Computed values

Cd$_2$HgZnSe$_3$S (space group Pmm2)
functional: r2SCAN
remark: doubtful
hole mass (harmonic mean over directions): 0.217 m_e

Y$_6$LuScO$_2$ (space group Fm-3m)
functional: PBEsol
longitudinal speed of sound in a polycrystal: 4.348 km/s
transverse speed of sound in a polycrystal: 2.257 km/s
elastic Debye temperature: 266.8 K

8H-SiC, at 7.5 GPa
functional: r2SCAN
change in volume: -3.060 %

TiS (space group I4$_1$md)
functional: HSE06
lowest optical phonon at the zone centre (negative if imaginary): 218.1 cm⁻¹

Y2ZnAl (space group P4/mmm)
functional: optB88-vdW
density of states within about 0.2 eV of the Fermi level: 0.632 states/eV per atom
mean Fermi velocity: 3.308 10⁵ m/s

MgCd$_2$S$_3$ (space group Immm)
functional: HSE06
computed band gap: 1.66 eV

Cu (space group Im-3m)
functional: PBEsol
volume: 11.4 Å³/atom
expt.: Cu (Fm-3m): volume 11.83 Å³/atom (diffraction)

Nb10SnPb (space group C2/m), -2.25% uniaxial strain along [100], other dimensions held
functional: r2SCAN
density of states within about 0.4 eV of the Fermi level: 0.777 states/eV per atom
energy relative to the unstrained cell: 6.811 meV/atom
uniaxial stress, positive in tension: -5.421 GPa

Mg$_2$Y$_6$Ga$_3$Si (space group I4mm), biaxially strained by -1.6% in the (001) plane
functional: HSE06
volume: 23.6 Å³/atom

K2TeCl4I2 (space group I4/m)
functional: LAK
hole mass (harmonic mean over directions): 1.489 m_e

BaBeSnO$_4$ (space group Cm)
functional: HSE06
volume: 16.0 Å³/atom

ScCo2Sn (space group Fm-3m), +1.5% biaxial strain in the (001) plane
functional: LDA
net moment: 0.26 μB/atom
expt.: unstrained ScCo2Sn (Fm-3m): saturation moment per atom 0.255 μB (at 4.2 or 5 K)

ZnYScAl (space group F-43m)
functional: HISS
computed band gap: 0.00 eV

HfZr2TiN2 (space group Amm2)
functional: AM05
computed band gap: 0.00 eV

Ca$_3$Cu$_2$O$_5$ (space group Immm)
functional: AM05
volume: 12.1 Å³/atom

Fr$_2$KYI$_6$ (space group Fm-3m)
functional: PBEsol
mean electronic relative permittivity: 3.464
long-wavelength refractive index (mean over directions): 1.861
birefringence (extraordinary less ordinary index): 0.000

HfZrRh$_2$P$_2$ (space group R3m)
functional: rMGGAC
hole mass (harmonic mean over directions): 0.317 m_e

CuInSiSe$_4$ (space group I-4)
functional: TPSS
energy of formation: -0.42 eV/atom

C11b Cr$_2$Al (space group I4/mmm), -2% strain applied along the [100] axis
functional: LDA
volume: 11.8 Å³/atom

BaLaCuS$_2$Se (space group Cmcm)
functional: r2SCAN
computed band gap: 1.55 eV

Ca$_2$PtO$_4$ (space group Cmmm)
functional: PBEsol
mean electron mass: 1.21 m_e

Mg$_4$SSe$_2$Te (space group Pmm2)
functional: PBEsol
shear modulus (Hill average): 14.31 GPa
Young's modulus (Hill average): 38.92 GPa
Poisson's ratio (Hill average): 0.360
longitudinal speed of sound in a polycrystal: 4.514 km/s
transverse speed of sound in a polycrystal: 2.111 km/s

TiNbVBi (space group I4/mmm), +1% biaxial strain in the (100) plane
functional: r2SCAN+SOC
computed band gap: 0.00 eV

CdHgSe$_2$ (space group Pmn2$_1$)
functional: HSE06
computed band gap: 0.64 eV